HSE06 predicts that InGaSeS2 in Cc has a volume per atom of 25.7 Å^3/atom.
PBEsol gives Sc4PSe3 in Cmmm a volume per atom of 19.3 Å^3/atom.
HSE06+D3 predicts that 4H-PbI2 has a volume per atom of 40.3 Å^3/atom. When it is measured, the volume is 41.84 Å³/atom (diffraction).
r²SCAN predicts that o-P2O5 has a volume per atom of 12.7 Å^3/atom. Measurements on it find a volume of 12.45 Å³/atom (diffraction).
r²SCAN gives RhBO3 in R-3c a volume per atom of 9.0 Å^3/atom.
r²SCAN predicts that LiGa3P2Se2 in P-4m2 has a volume per atom of 21.6 Å^3/atom.
r²SCAN predicts that Sc3GaO in Pm-3m has a volume per atom of 16.3 Å^3/atom.
r²SCAN gives HoZrCo4 in F-43m a volume per atom of 14.4 Å^3/atom.
HSE06 predicts that CaLa2TiO6 in P21/c has a volume per atom of 13.5 Å^3/atom.
r²SCAN predicts that YZrGa3 in Cmcm has a volume per atom of 20.1 Å^3/atom.
r²SCAN predicts that MnGa2S4 in I-4 has a volume per atom of 21.9 Å^3/atom. Experiment gives MnGa2S4 (C2/c) a volume of 20.77 Å³/atom (diffraction).
r²SCAN gives Sc6Bi5Te in P-62m a volume per atom of 27.4 Å^3/atom.
r²SCAN+D4 predicts that AuGeTe in Pmn21 has a volume per atom of 25.9 Å^3/atom.
rev-vdW-DF2 predicts that CdI2-type GeI2 in P-3m1 has a volume per atom of 35.7 Å^3/atom. Experimentally, GeI2 (P-6m2) has a volume of 32.94 Å³/atom (diffraction).
r²SCAN predicts that Ca4ZnO5 in C2/m has a volume per atom of 12.9 Å^3/atom.
r²SCAN gives BaIrIn4 in Pmma a volume per atom of 25.6 Å^3/atom. Experimentally, it has a volume of 25.03 Å³/atom (273 K, diffraction).
r²SCAN predicts that sillimanite (Al2SiO5) has a volume per atom of 10.4 Å^3/atom. As measured, Al2SiO5 (Pnma) has a volume of 10.37 Å³/atom (diffraction).
r²SCAN+rVV10 predicts that LiRuIn2 in Fm-3m has a volume per atom of 16.7 Å^3/atom. Experiment gives it a volume of 16.69 Å³/atom (diffraction).
r²SCAN+U gives BaCrTeO6 in C2 a volume per atom of 14.8 Å^3/atom.
HSE06 predicts that Hg2ZnTe3 in Imm2 has a volume per atom of 33.0 Å^3/atom.
r²SCAN+rVV10 predicts that RbCeTe2 in R-3m has a volume per atom of 39.7 Å^3/atom. Experiment gives RbCeTe2 (R-3m) a volume of 39.57 Å³/atom (diffraction).
optB86b-vdW predicts that L11 AgSbTe2 has a volume per atom of 27.9 Å^3/atom. Measurements on AgSbTe2 (P4/mmm) find a volume of 27.91 Å³/atom (293 K, diffraction).
HSE06 gives K2MgSiTe4 in I-42m a volume per atom of 33.5 Å^3/atom.
r²SCAN predicts that AgGaTeS in I212121 has a volume per atom of 25.7 Å^3/atom.
r²SCAN+rVV10 predicts that Nd5AlSe4 in I4/m has a volume per atom of 27.2 Å^3/atom.
r²SCAN gives GdMnSi in P4/nmm a volume per atom of 19.7 Å^3/atom.
r²SCAN gives La3CoZn in P21/m a volume per atom of 27.9 Å^3/atom.
r²SCAN predicts that MnGa2 in P-1 has a volume per atom of 15.1 Å^3/atom.
r²SCAN+rVV10 gives LiHgVO4 in Cmcm a volume per atom of 12.8 Å^3/atom.
rev-vdW-DF2 gives Ta3Se2 in I4/mmm a volume per atom of 19.4 Å^3/atom.
r²SCAN+rVV10 predicts that LiEr6S8 in Fm-3m has a volume per atom of 21.0 Å^3/atom.
HSE06 predicts that Ge2Te3 in R-3 has a volume per atom of 38.3 Å^3/atom.